DFT results

According to revPBE, PtNiGeSi (space group P4mm) has a calculated band gap of 0.00 eV. In experiments on HgS (F-43m), the optical gap is 0.54 eV (film, absorption edge from transmission and reflection). At the HSE06 level, the (110) surface plane of β-HgS (space group F-43m, No. 216) (22.9 Å thin film) shows a calculated band gap of 0.85 eV. According to r2SCAN, a (100) slab of OZn (approximately 11 Å thick) has a calculated band gap of 1.39 eV. At the PW91 level, the (001) surface of Sc2GaN3 (space group I4/mmm) (19.7 Å film) shows a calculated band gap of 0.28 eV. When FLi (Fm-3m) is measured, the band gap is 14.2 eV. According to HSE06, FLi has a calculated band gap of 11.61 eV. At the HSE06@PBE level, the (10-10) surface plane of Cl2CsI (space group R-3m, No. 166) (3.6 Å thin film) shows a calculated band gap of 4.04 eV. According to WC, the (010) surface of Ti3NbCN3 (space group Cm) (4.5 Å film) has a calculated band gap of 0.00 eV. According to PBE, NbO8Sc2Ta (space group Cm, No. 8) has a calculated band gap of 3.09 eV. Experimentally, Cl2Co (R-3m) has a band gap of 3.9 eV (film, 1 layer, scanning tunnelling spectroscopy at low temperature). According to PBEsol0, an ultrathin sheet of CdCl2-type Cl2Co (number of layers: 1) has a calculated band gap of 4.85 eV. In the lab, Si0.5Ge0.5 (alloy, amorphous) shows an optical gap of 1.45 eV (film, hydrogenated a-Si,Ge:H, about 50 at.% Ge, glow discharge, Tauc plot). According to AM05, zinc-blende Si0.5Ge0.5 has a calculated band gap of 0.52 eV. According to HSE06@PBE, the (110) surface plane of Ga2InP3 (space group Cmc21, No. 36) (3.9 Å thin film) has a calculated band gap of 2.91 eV. According to PBE0@PBE, a (11-20) slab of ordered Cs0.5K0.5Br (approximately 7 Å thick) has a calculated band gap of 5.70 eV. According to LDA (VWN), Pb4TeS3 (space group Pm-3m) has a calculated band gap of 0.00 eV. According to r2SCAN, a sheet of TiSnS4 (space group C2/m) (2 layers) has a calculated band gap of 0.27 eV. According to HSE06@PBE, the (110) surface plane of AuRb (space group Pm-3m, No. 221) (17.8 Å thin film) has a calculated band gap of 0.98 eV. At the LDA level, Cl3Y (space group Pm-3m, No. 221) shows a calculated band gap of 3.76 eV. According to revPBE, ordered Si1.5Ge1.5N4 (space group P-6, No. 174) has a calculated band gap of 3.33 eV. At the PBE+D3 level, the (11-20) surface plane of GaInPSb (space group R3m, No. 160) (8.6 Å thin film) shows a calculated band gap of 0.86 eV. At the r2SCAN level, the (010) surface plane of CoGeNiSi (space group Pmc21, No. 26) (17.4 Å thin film) shows a calculated band gap of 0.00 eV. At the HSE06 level, the (100) surface plane of GeSi3Sn2 (space group Imm2, No. 44) (H-capped slab of thickness 6.2 Å) shows a calculated band gap of 1.74 eV. As measured, Zn0.25Cd0.75O (alloy, Fm-3m) has an optical gap of 2.8 eV. At the HSE06 level, ordered Zn0.25Cd0.75O (space group P-43m, No. 215) shows a calculated band gap of 1.20 eV. According to PBEsol, the (001) surface of AlTaO4 (space group P2/c) (7.3 Å film) has a calculated band gap of 2.98 eV. At the optB86b-vdW level, the (100) surface plane of AsB3Sb2 (space group Imm2, No. 44) (3.6 Å thin film) shows a calculated band gap of 0.92 eV. According to optB86b-vdW, the (11-20) surface plane of hexagonal La2O2S (space group P-3m1, No. 164) (10.2 Å thin film) has a calculated band gap of 2.26 eV. At the PBE0@PBE level, an ultrathin sheet of α-INZr (space group Pmmn, No. 59) (number of layers: 1) shows a calculated band gap of 3.25 eV. Experimentally, bulk InP (zinc blende, F-43m) has a band gap of 1.34 eV (300 K). At the HSE06@PBE level, the (110) surface plane of InP (8.3 Å thin film) shows a calculated band gap of 1.97 eV. At the PBE+D3(BJ) level, CdF6H2Mg3 (space group C2/m, No. 12) shows a calculated band gap of 5.05 eV. According to HSE06@PBE, ordered GaSe0.5S0.5 (space group R3m, No. 160) has a calculated band gap of 1.88 eV. Experiment gives bulk ZrO2 (P21/c) a band gap of 5.5 eV. According to rSCAN, the (001) surface of monoclinic ZrO2 (space group P21/c) (10.6 Å film) has a calculated band gap of 4.32 eV. According to PBE0@PBE, ordered Rb0.5K0.5Br (space group P4/mmm, No. 123) has a calculated band gap of 5.77 eV. Measurements on CuGaSeTe (I-42d) find a band gap of 1.5 eV (film, optical transmittance and reflectance). According to PBE, the (010) surface plane of CuGaSeTe (space group Cc, No. 9) (12.5 Å thin film) has a calculated band gap of 0.78 eV. In the lab, bulk B6P (boron carbide type, R-3m) shows a band gap of 3.3 eV (300 K, indirect, E perpendicular to c, optical absorption). At the LDA level, the (0001) surface plane of B6P (space group R-3m, No. 166) (7.9 Å thin film) shows a calculated band gap of 1.14 eV.